Calculated properties

DFT-r2SCAN gives Ge6Sn2Se7Te (space group Pm, #6) a unit-cell parameter a of 9.954 Å, a cell parameter along the b axis of 4.029 Å, a lattice constant c of 10.86 Å, a calculated density of 5.531 g cm⁻³, a mean NN distance of 2.656 Å and a β (conventional cell) of 111.1 deg.
DFT-r2SCAN predicts that Hf2TiTaSi4 (space group Pmmm, #47) (at 12 GPa) has a unit-cell parameter a of 3.647 Å, a cell parameter along the b axis of 4.401 Å, a lattice constant c of 7.474 Å, a calculated density of 9.665 g cm⁻³, a mean NN distance of 2.585 Å and a ⟨dNN⟩ (Ta site, 12-fold coordination) of 2.753 Å.
DFT-PBE predicts that BaSr2Ru3O9 (space group P4/mmm) has a unit-cell parameter a of 3.994 Å, a lattice constant c of 11.96 Å, a calculated density of 6.612 g cm⁻³ and a mean NN distance of 2.151 Å.
DFT-PBEsol predicts that Na2MnCoAs2 (space group P-4m2) (-1.6% biaxial strain in the (110) plane) (remark: doubtful) has a unit-cell parameter a of 3.869 Å, a lattice constant c of 6.877 Å, a calculated density of 4.998 g cm⁻³, a mean NN distance of 2.544 Å, a minimum first-shell distance around Mn of 2.361 Å and a distance from Mn to its farthest first-shell neighbor of 2.361 Å.
DFT-PBEsol predicts that MnZrO3 (space group R-3, #148) (uniaxial strain ε = -0.8% along [1-100]) has a unit-cell parameter a of 5.367 Å, a lattice constant c of 14.27 Å, a calculated density of 5.401 g cm⁻³, a mean NN distance of 2.049 Å, a minimum first-shell distance around Zr of 2.034 Å and a distance from Zr to its farthest first-shell neighbor of 2.187 Å.
Experiment gives Ba3Cd2As4 (C2/m) a = 17.089, b = 4.608, c = 7.304 Å (single crystal, 296 K, single-crystal X-ray diffraction, on the paper's own axes). DFT-PBE gives Ba3Cd2As4 (space group C2/m) (+1% biaxial strain in the (100) plane) a unit-cell parameter a of 17.21 Å, a cell parameter along the b axis of 4.692 Å, a lattice constant c of 7.477 Å, a calculated density of 5.573 g cm⁻³, a mean NN distance of 2.933 Å and a minimum first-shell distance around Ba of 3.290 Å.
DFT-PBE predicts that Y3Mn3Ga (space group Cmcm, #63) has a unit-cell parameter a of 4.466 Å, a cell parameter along the b axis of 10.37 Å and a lattice constant c of 12.43 Å.
DFT-PBE predicts that Al2PAs (space group R3m) (+3% uniaxial strain along [0001]) has a unit-cell parameter a of 3.950 Å, a lattice constant c of 20.04 Å, a calculated density of 2.942 g cm⁻³, a mean NN distance of 2.431 Å, a minimum first-shell distance around Al of 2.419 Å and a distance from Al to its farthest first-shell neighbor of 2.523 Å.
DFT-PBE predicts that BaMn2Al9 (space group C2/c) has a unit-cell parameter a of 6.639 Å, a cell parameter along the b axis of 21.19 Å, a lattice constant c of 6.638 Å and a β (conventional cell) of 97.20 deg.
DFT-PBEsol gives Zr2TiN3 (space group P2_1/m, #11) (-2% isotropic strain within the (010) plane) a unit-cell parameter a of 5.339 Å, a cell parameter along the b axis of 3.195 Å, a lattice constant c of 7.545 Å, a calculated density of 7.027 g cm⁻³, a mean NN distance of 2.145 Å and a minimum first-shell distance around Ti of 2.093 Å.
PBE+U predicts that Li2CoGe2O6 (space group Fdd2) has a unit-cell parameter a of 7.552 Å, a cell parameter along the b axis of 19.77 Å and a lattice constant c of 7.477 Å.
DFT-PBEsol predicts that AuAgI2 (space group R3m, #160) has a unit-cell parameter a of 4.542 Å, a lattice constant c of 22.09 Å, a calculated density of 7.050 g cm⁻³ and a mean NN distance of 2.769 Å.
When CaCoSi2O6 (C2/c) is measured, a = 9.806, b = 8.952, c = 5.245 Å (powder X-ray diffraction, on the paper's own axes). DFT-PBEsol predicts that CaCoSi2O6 (space group C2/c, #15) (uniaxial strain ε = -2% along [010]) has a unit-cell parameter a of 9.943 Å, a cell parameter along the b axis of 8.663 Å, a lattice constant c of 5.206 Å, a calculated density of 3.860 g cm⁻³, a mean NN distance of 1.735 Å and a minimum first-shell distance around Ca of 2.310 Å.
DFT-PBEsol gives Pt4SiGe3 (space group Pm, #6) (-0.5% isotropic strain within the (100) plane) a unit-cell parameter a of 5.743 Å, a cell parameter along the b axis of 3.662 Å, a lattice constant c of 6.006 Å, a calculated density of 13.49 g cm⁻³, a mean NN distance of 2.466 Å and a minimum first-shell distance around Ge of 2.487 Å.
DFT-r2SCAN predicts that HfZrTi2O8 (space group C222, #21) (uniaxial strain ε = -1.5% along [010]) has a unit-cell parameter a of 5.532 Å, a cell parameter along the b axis of 9.963 Å, a lattice constant c of 5.532 Å, a calculated density of 5.375 g cm⁻³, a mean NN distance of 1.980 Å and a minimum first-shell distance around Hf of 2.016 Å.
In experiments on unstrained CdS (P63mc), the density is 4.82 g/cm³ (300 K). In experiments on unstrained CdS (wurtzite, P63mc), a = 4.135, c = 6.749 Å (from (10-10) surface unit mesh, LEED intensity analysis). DFT-PBE predicts that wurtzite CdS (space group P63mc) (-0.75% biaxial strain in the (0001) plane) has a unit-cell parameter a of 4.172 Å, a lattice constant c of 6.885 Å, a calculated density of 4.623 g cm⁻³, a mean NN distance of 2.561 Å, a minimum first-shell distance around S of 2.561 Å and a distance from S to its farthest first-shell neighbor of 2.571 Å.
DFT-PBEsol gives SnGe3 (space group P3m1, #156) a unit-cell parameter a of 4.154 Å, a lattice constant c of 6.875 Å, a calculated density of 5.440 g cm⁻³, a mean NN distance of 2.514 Å, a minimum first-shell distance around Sn of 2.590 Å and a distance from Sn to its farthest first-shell neighbor of 2.651 Å.
DFT-PBEsol predicts that Pb2ZrSnO6 (space group Cm, #8) (-1.2% isotropic strain within the (001) plane) has a unit-cell parameter a of 8.176 Å, a cell parameter along the b axis of 8.105 Å, a lattice constant c of 4.210 Å, a calculated density of 8.575 g cm⁻³, a mean NN distance of 2.098 Å and a minimum first-shell distance around O of 2.002 Å.
PBE+D3(BJ) gives MoSeTe (space group P-3m1, #164) (+2% isotropic strain within the (0001) plane) a unit-cell parameter a of 3.454 Å, a lattice constant c of 13.11 Å, a calculated density of 7.417 g cm⁻³, a mean NN distance of 2.611 Å, a minimum first-shell distance around Te of 2.718 Å and a distance from Te to its farthest first-shell neighbor of 2.718 Å.
PBE+U predicts that GdFe4As2 (space group P4_2/mnm, #136) has a unit-cell parameter a of 7.319 Å and a lattice constant c of 3.837 Å.
DFT-PBEsol predicts that PtPdSi (space group Pm, #6) has a unit-cell parameter a of 6.388 Å, a cell parameter along the b axis of 3.519 Å, a lattice constant c of 6.467 Å, a calculated density of 12.93 g cm⁻³, a mean NN distance of 2.438 Å and a β (conventional cell) of 119.2 deg.
PBE+D3(BJ) gives PbSnO2 (space group P4mm, #99) a unit-cell parameter a of 3.919 Å, a lattice constant c of 4.859 Å, a calculated density of 7.966 g cm⁻³, a mean NN distance of 2.256 Å, a minimum first-shell distance around Sn of 2.221 Å and a distance from Sn to its farthest first-shell neighbor of 2.221 Å.
DFT-r2SCAN gives TaSi3C2Ge2 (space group Cmm2, #35) (at 5 GPa) a unit-cell parameter a of 6.621 Å, a cell parameter along the b axis of 7.457 Å, a lattice constant c of 4.737 Å, a calculated density of 6.170 g cm⁻³, a mean NN distance of 2.031 Å and a ⟨dNN⟩ (Ta site, 4-fold coordination) of 2.385 Å.
DFT-PBEsol gives PdSnSb2 (space group R3m) a unit-cell parameter a of 4.237 Å, a lattice constant c of 23.11 Å, a calculated density of 6.500 g cm⁻³, a mean NN distance of 2.651 Å, a minimum first-shell distance around Pd of 2.587 Å and a distance from Pd to its farthest first-shell neighbor of 2.614 Å.
PBE+D3(BJ) predicts that PdPt3Te4 (space group Cm, #8) (-1% isotropic strain within the (010) plane) has a unit-cell parameter a of 13.08 Å, a cell parameter along the b axis of 4.017 Å, a lattice constant c of 6.801 Å, a calculated density of 11.35 g cm⁻³, a mean NN distance of 2.600 Å and a minimum first-shell distance around Pd of 2.606 Å.
DFT-PBEsol predicts that ScPb2TaO6 (space group Pmm2, #25) (-0.5% isotropic strain within the (001) plane) has a unit-cell parameter a of 3.992 Å, a cell parameter along the b axis of 8.075 Å, a lattice constant c of 4.197 Å, a calculated density of 9.036 g cm⁻³, a mean NN distance of 2.045 Å and a minimum first-shell distance around Sc of 1.991 Å.
In experiments on unstrained Dy2O2Te (I4/mmm), a = 3.923, c = 12.403 Å (X-ray diffraction). DFT-PBE predicts that Dy2O2Te (space group I4/mmm) (+0.75% biaxial strain in the (001) plane) has a unit-cell parameter a of 3.981 Å, a lattice constant c of 12.62 Å, a calculated density of 8.043 g cm⁻³, a mean NN distance of 2.510 Å, a minimum first-shell distance around O of 2.262 Å and a distance from O to its farthest first-shell neighbor of 2.262 Å.
DFT-PBEsol gives In2GaAlO6 (space group P-6m2, #187) a unit-cell parameter a of 3.293 Å, a lattice constant c of 11.98 Å, a calculated density of 6.230 g cm⁻³, a mean NN distance of 1.964 Å, a minimum first-shell distance around In of 2.182 Å and a distance from In to its farthest first-shell neighbor of 2.183 Å.
DFT-PBEsol gives TiPd2Zn (space group P4/mmm, #123) a unit-cell parameter a of 3.219 Å, a lattice constant c of 5.615 Å, a calculated density of 9.304 g cm⁻³ and a mean NN distance of 2.673 Å.
When YNiBi (F-43m) is measured, a = 6.412 Å (polycrystal). DFT-PBEsol gives half-Heusler YNiBi (space group F-43m) a unit-cell parameter a of 6.395 Å, a calculated density of 9.058 g cm⁻³ and a mean NN distance of 2.769 Å.
DFT-PBE gives CsGeI2Br (space group Pmmm, #47) (uniaxial strain ε = -1% along [100]) a unit-cell parameter a of 4.433 Å, a cell parameter along the b axis of 5.531 Å, a lattice constant c of 8.229 Å, a calculated density of 4.438 g cm⁻³, a mean NN distance of 3.145 Å and a minimum first-shell distance around Br of 2.765 Å.
As measured, unstrained SnSe (orthorhombic, Pnma) has a density of 6.174 g/cm³. rev-vdW-DF2 gives beta-tin monoselenide (uniaxial strain ε = -1% along [100]) a unit-cell parameter a of 4.222 Å, a cell parameter along the b axis of 11.76 Å, a lattice constant c of 4.297 Å, a calculated density of 6.152 g cm⁻³, a mean NN distance of 2.744 Å and a minimum first-shell distance around Se of 2.744 Å.